GdAlO3 perovskite [Pnma] / HSE06 / calculated lowest direct bandgap 6.83 eV / calculated band gap in the presence of spin-orbit coupling 6.65 eV; vs experiment: optical gap 7.08 eV (host exciton energy)
rhombohedral MgAs2Br2 [R-3m] / HSE06+D3 / calculated lowest direct bandgap 1.94 eV / density 4.47 g/cc / energy relative to competing phases 61 meV atom⁻¹
Bi2Ti4O11 [C2/c] / HSE06 / calculated lowest direct bandgap 3.97 eV / calculated band gap in the presence of spin-orbit coupling 3.65 eV / density 6.26 g/cc / energy relative to competing phases -3 meV atom⁻¹; vs experiment: optical gap 3.24 eV (monoclinic, powder, UV-Vis diffuse reflectance), density 6.1 g/cm³ (single crystal, pycnometric)
monoclinic DyInI3Br [P21/c] / r2SCAN+rVV10 (remark: 4f levels left out) / calculated lowest direct bandgap 2.94 eV
orthorhombic YSnRuO6 [Pna21] / HSE06 / calculated lowest direct bandgap 2.44 eV
MgTiN2 [Pnma] / HSE06 / calculated lowest direct bandgap 1.67 eV / density 3.66 g/cc / energy relative to competing phases 42 meV atom⁻¹
orthorhombic (OF2)(CF4) [Imm2] / HSE06+D3 / calculated lowest direct bandgap 6.58 eV / density 1.58 g/cc / energy relative to competing phases 36 meV atom⁻¹
monoclinic NaAgGaAlO4 [P21] / HSE06 / calculated lowest direct bandgap 3.19 eV